Computed values

DFT (PBE) gives the (110) surface of Hf2VRh (P4/mmm) (9.1 Å film) a DOS near E_F (about ±0.2 eV) of 1.047 states/eV per atom. DFT-LDA predicts that a monoclinic PdTeSe(001) slab (C2/m) (5.8 Å film) has a DOS near E_F (about ±0.2 eV) of 0.474 states/eV per atom. r2SCAN meta-GGA predicts that a C54 titanium digermanide(100) slab (Fddd) (4.9 Å film) has a DOS near E_F (about ±0.2 eV) of 0.494 states/eV per atom. DFT (PBEsol) gives monoclinic PdNiGe2 (P21/m) a DOS near E_F (about ±0.2 eV) of 0.348 states/eV per atom. DFT (PBE) gives a rhombohedral silver(0001) slab (R-3m) (7.0 Å film) (remark: doubtful) a DOS near E_F (about ±0.2 eV) of 0.305 states/eV per atom. r2SCAN meta-GGA gives a tetragonal LiCoAs(001) slab (P4/nmm) (6.1 Å film) a DOS near E_F (about ±0.2 eV) of 0.809 states/eV per atom. DFT (PBE) predicts that WTiC2 (P-6m2) has a DOS near E_F (about ±0.2 eV) of 0.366 states/eV per atom and a mean carrier speed at the Fermi energy of 6.173 10⁵ m/s. DFT-LDA gives a trigonal W2Mo(10-10) slab (P-3m1) (7.7 Å film) a DOS near E_F (about ±0.2 eV) of 0.896 states/eV per atom. DFT-LDA predicts that an orthorhombic Ta2NbC3(001) slab (Immm) (9.5 Å film) has a DOS near E_F (about ±0.2 eV) of 0.419 states/eV per atom. PW91 gives the (001) surface of RuCo (P2/m) (12.7 Å film) a DOS near E_F (about ±0.2 eV) of 1.481 states/eV per atom, a spin polarization near E_F of -12.58 % and a maximum atom-resolved spin moment of 1.554 μ_B. DFT (PBE) gives the (100) surface of Ta3B2 (P4/mbm) (6.2 Å film) a DOS near E_F (about ±0.2 eV) of 0.807 states/eV per atom. DFT-LDA predicts that a sheet of ScNbSe4 (P2/m) (1 layer) has a DOS near E_F (about ±0.2 eV) of 0.156 states/eV per atom. DFT (PBE) gives awaruite (Ni3Fe) a DOS near E_F (about ±0.2 eV) of 0.772 states/eV per atom, a spin polarization near E_F of -60.17 % and a maximum atom-resolved spin moment of 2.895 μ_B. When it is measured, the ordered moment is 2.99 μB (Cu3Au type, for Fe, ordered state). DFT (PBEsol) gives a L10 CoNi(110) slab (P4/mmm) (6.9 Å film) a DOS near E_F (about ±0.2 eV) of 1.349 states/eV per atom and a maximum atom-resolved spin moment of 1.852 μ_B. DFT-LDA gives a (001) film of NbC (about 9 Å thick) a DOS near E_F (about ±0.2 eV) of 0.407 states/eV per atom. PBE+D3(BJ) predicts that the (100) surface of CrB-type SrSi (Cmcm) (9.6 Å film) has a DOS near E_F (about ±0.2 eV) of 0.527 states/eV per atom. PW91 gives a thin (110)-oriented layer of nickel monoaluminide (about 8 Å thick) a DOS near E_F (about ±0.2 eV) of 0.523 states/eV per atom. vdW-DF-C09 predicts that an atomically thin sheet of orthorhombic InVSe4 (Pmn21) (2 layers) has a DOS near E_F (about ±0.2 eV) of 0.474 states/eV per atom. DFT (PBE) gives a thin (110)-oriented layer of MnCoPtNi (about 8 Å thick (on the ordered crystal's own axes)) a DOS near E_F (about ±0.2 eV) of 1.081 states/eV per atom, a spin polarization near E_F of -38.96 % and a maximum atom-resolved spin moment of 3.707 μ_B. DFT (PBEsol) predicts that the (100) surface of PdNiSi2 (Pmn21) (5.1 Å film) (remark: doubtful) has a DOS near E_F (about ±0.2 eV) of 0.378 states/eV per atom. DFT (PBEsol) gives the (001) surface of AgAl3 (C2/m) (4.8 Å film) a DOS near E_F (about ±0.2 eV) of 0.367 states/eV per atom. r2SCAN meta-GGA gives Cr3Te4 (C2/m) a DOS near E_F (about ±0.2 eV) of 0.285 states/eV per atom, a spin polarization near E_F of 97.64 % and a maximum atom-resolved spin moment of 3.543 μ_B. Measurements on it find an ordered moment of 2.68 μB (monoclinic, single crystal, for Cr, 3 K, field-dependent magnetization M(H)). DFT (PBE) gives a monoclinic Sn4Ge3(001) slab (C2/m) (6.1 Å film) a DOS near E_F (about ±0.2 eV) of 0.400 states/eV per atom. DFT (PBEsol) gives an atomically thin sheet of monoclinic SnMoS2Se2 (Pm) (2 layers) a DOS near E_F (about ±0.2 eV) of 0.362 states/eV per atom.